DFT results

hexagonal HfTiAs (P-62m, #189), on the lattice of HfTiP by GGA-PBEsol => electronic DOS in a window of about ±0.2 eV centered on the Fermi energy 0.849 states/eV per atom
tetragonal Ta2Ru4NiPt (P4/mmm, #123) by AM05 => electronic DOS in a window of about ±0.2 eV centered on the Fermi energy 0.863 states/eV per atom
tetragonal CoTi3Cu4 (P4mm, #99), on the lattice of CoNi3Cu4 by PBEsol+SOC => electronic DOS in a window of about ±0.2 eV centered on the Fermi energy 0.961 states/eV per atom
Pt4CoAl5 (P4/mmm) by r²SCAN => electronic DOS in a window of about ±0.2 eV centered on the Fermi energy 0.369 states/eV per atom, spin polarization near the Fermi level -1.83 %, maximum site-projected spin moment 0.948 Bohr magnetons
Cu6Pb (R-3m) by r²SCAN => electronic DOS in a window of about ±0.2 eV centered on the Fermi energy 0.292 states/eV per atom, G_VRH 19.66 GPa, Young's modulus E in the Hill approximation 55.39 GPa, elastic stiffness c11 194.9 GPa, elastic stiffness c12 95.96 GPa, elastic stiffness c13 76.42 GPa
bcc W, -2.25% uniaxial strain along [111] by rSCAN => electronic DOS in a window of about ±0.2 eV centered on the Fermi energy 0.442 states/eV per atom, average Fermi velocity 8.284 10⁵ m/s
tetragonal Au2MgZn (P4/mmm, #123), on the lattice of Au2AgZn by LDA => electronic DOS in a window of about ±0.2 eV centered on the Fermi energy 0.259 states/eV per atom, average Fermi velocity 10.45 10⁵ m/s
fct CoPt by OFR2 => electronic DOS in a window of about ±0.2 eV centered on the Fermi energy 0.905 states/eV per atom, average Fermi velocity 4.137 10⁵ m/s, spin polarization near the Fermi level -58.50 %, maximum site-projected spin moment 1.908 Bohr magnetons [observed: ordered moment 1.7 μB (for Co, on a powder)]
tetragonal NbFeGa5 (P4/mmm, #123), on the lattice of ZrFeGa5 by SOGGA => electronic DOS in a window of about ±0.2 eV centered on the Fermi energy 0.510 states/eV per atom
cubic IrCo (Pm-3m, #221), on the lattice of IrAl by HSE06 => electronic DOS in a window of about ±0.2 eV centered on the Fermi energy 0.302 states/eV per atom, spin polarization near the Fermi level -64.13 %, G_VRH 119.1 GPa, Young's modulus E in the Hill approximation 309.8 GPa, elastic stiffness c11 342.6 GPa, elastic stiffness c12 217.7 GPa
LaIr2Zn2 (I4/mmm) by LDA => electronic DOS in a window of about ±0.2 eV centered on the Fermi energy 0.528 states/eV per atom
orthorhombic LaAu (Pnma, #62) by GGA-PBEsol => electronic DOS in a window of about ±0.2 eV centered on the Fermi energy 0.801 states/eV per atom, G_VRH 19.56 GPa, Young's modulus E in the Hill approximation 54.03 GPa, polycrystalline Poisson's ratio ν (Hill average) 0.381, longitudinal acoustic velocity (polycrystalline average) 3.104 km/s, S-wave velocity of the polycrystalline material 1.361 km/s
monoclinic TiPd2Ag4 (C2/m, #12), -1% uniaxial strain along [010] by r²SCAN => electronic DOS in a window of about ±0.2 eV centered on the Fermi energy 0.440 states/eV per atom
orthorhombic RhAgCu5Al (Pmm2, #25), +2.25% shear strain between [010] and [001] by r²SCAN => electronic DOS in a window of about ±0.2 eV centered on the Fermi energy 0.377 states/eV per atom, ΔE vs. the undeformed cell 1.025 meV/atom, shearing stress (τ) 1.147 GPa
tetragonal Pb2NbO4 (I4/mmm, #139) by LAK => electronic DOS in a window of about ±0.2 eV centered on the Fermi energy 0.425 states/eV per atom
A15 Mo3Si (Pm-3n) by LDA (remark: doubtful) => electronic DOS in a window of about ±0.2 eV centered on the Fermi energy 0.503 states/eV per atom
rhombohedral Pt2NiSi3 (R3m, #160), -2% biaxial strain in the (11-20) plane by r²SCAN => electronic DOS in a window of about ±0.2 eV centered on the Fermi energy 0.392 states/eV per atom, ΔE vs. the undeformed cell 6.638 meV/atom, average in-plane normal stress (+ tensile, − compressive) -3.554 GPa
orthorhombic Co5Ni3Ag2 (Amm2, #38), on the lattice of Co5Ni3Cu2 by GGA-PBEsol => electronic DOS in a window of about ±0.2 eV centered on the Fermi energy 1.066 states/eV per atom, spin polarization near the Fermi level -71.97 %, maximum site-projected spin moment 1.665 Bohr magnetons
tetragonal FeAlSn (I4mm, #107) by LDA => electronic DOS in a window of about ±0.2 eV centered on the Fermi energy 0.396 states/eV per atom, average Fermi velocity 3.492 10⁵ m/s, spin polarization near the Fermi level -3.06 %, maximum site-projected spin moment 1.006 Bohr magnetons, E_MCA (positive: easy axis, negative: easy plane) 0.017 meV/atom, magnetocrystalline anisotropy constant K (K > 0 for an easy axis) 0.187 MJ/m³
monoclinic Ca2InAgTe4 (P2/m, #10) by r²SCAN => electronic DOS in a window of about ±0.2 eV centered on the Fermi energy 0.184 states/eV per atom
hexagonal Mg3La3Pt2Ni (P-62m, #189) by SCAN => electronic DOS in a window of about ±0.2 eV centered on the Fermi energy 0.752 states/eV per atom
orthorhombic CuIrNi2Al4 (Pmm2, #25) by BLYP => electronic DOS in a window of about ±0.2 eV centered on the Fermi energy 0.317 states/eV per atom
half-Heusler MgCuSb, +3% biaxial strain in the (001) plane by r²SCAN => electronic DOS in a window of about ±0.2 eV centered on the Fermi energy 0.110 states/eV per atom, ΔE vs. the undeformed cell 12.29 meV/atom, average in-plane normal stress (+ tensile, − compressive) 3.241 GPa
rhombohedral TaCo (R-3m, #166) by GGA-PBEsol => electronic DOS in a window of about ±0.2 eV centered on the Fermi energy 1.419 states/eV per atom, average Fermi velocity 3.158 10⁵ m/s, spin polarization near the Fermi level -16.39 %, maximum site-projected spin moment 0.752 Bohr magnetons, relative energy E_rel (reference: Pnma structure) 466.4 meV/atom
NbS (P-6m2) by GGA-PBEsol => electronic DOS in a window of about ±0.2 eV centered on the Fermi energy 0.596 states/eV per atom, average Fermi velocity 5.853 10⁵ m/s
TiZrTaSe6 (P3m1), +3% biaxial strain in the (0001) plane, other dimensions held by r2SCAN+rVV10 => electronic DOS in a window of about ±0.2 eV centered on the Fermi energy 0.407 states/eV per atom, ΔE vs. the undeformed cell 18.75 meV/atom, average in-plane normal stress (+ tensile, − compressive) 4.075 GPa
B2 VRu (Pm-3m, #221) by HSE06 => electronic DOS in a window of about ±0.2 eV centered on the Fermi energy 1.192 states/eV per atom, average Fermi velocity 3.981 10⁵ m/s
Sc4Sb2BiP (P-3m1) by BEEF-vdW => electronic DOS in a window of about ±0.2 eV centered on the Fermi energy 0.258 states/eV per atom
tetragonal ScCr2Si2 (I4/mmm, #139) by TASK (remark: not the ground state) => electronic DOS in a window of about ±0.2 eV centered on the Fermi energy 0.472 states/eV per atom, maximum site-projected spin moment 3.225 Bohr magnetons
Ag3Pd3InSb (Imm2), +2.4% biaxial strain in the (010) plane, other dimensions held by rev-vdW-DF2 => electronic DOS in a window of about ±0.2 eV centered on the Fermi energy 0.389 states/eV per atom
hexagonal V4ZnC2As (P-6m2, #187) by HSE12s => electronic DOS in a window of about ±0.2 eV centered on the Fermi energy 0.399 states/eV per atom
tetragonal Ba4Mg3Li (P4/mmm, #123) by rMS-RPBEl => electronic DOS in a window of about ±0.2 eV centered on the Fermi energy 0.998 states/eV per atom